Calculated properties

Cu2ThN2 (copper thorium nitride) [P-3, no. 147], at p = 6 GPa by r²SCAN -> calculated direct band gap 1.234 eV
BaAl2ZrO6 [P4/mmm] by HSE06@PBE -> calculated direct band gap 4.061 eV
ordered W0.5Mo0.5S2 [P-6m2, no. 187], biaxially strained by +2% in the (0001) plane by GGA-PBE -> calculated direct band gap 1.333 eV; vs measured: unstrained W0.5Mo0.5S2 (alloy, P63/mmc): smallest direct gap = 1.86 eV (300 K, A exciton transition energy, exciton binding not added)
beta-Si3N4, P63/m symmetry prior to optimization by r²SCAN -> calculated direct band gap 5.179 eV; vs measured: Si3N4 (Fd-3m): band gap = 5.05 eV
ordered Mg0.5Zn0.5O [P-4m2, no. 115], applied [100]–[001] shear of +3.6% by GW (G0W0@PBE) -> calculated direct band gap 3.868 eV; vs measured: Mg0.5Zn0.5O (alloy, P63mc): band gap = 4.5 eV (film)
Lu1 O7 Sc1 Si2 [C2, no. 5], at p = 8 GPa by GGA-PBE -> calculated direct band gap 5.002 eV
rock-salt MgSe [Fm-3m, no. 225], [110] axis strained uniaxially by +1.5% by GW (G0W0@PBE) -> calculated direct band gap 3.466 eV; vs measured: unstrained MgSe (zinc blende, F-43m): band gap = 4.05 eV (300 K)
BaCaHf2O6 (barium calcium hafnium oxide) [P4/mmm, no. 123], same cell size and shape as SrCaHf2O6 by GGA-PBEsol -> calculated direct band gap 3.714 eV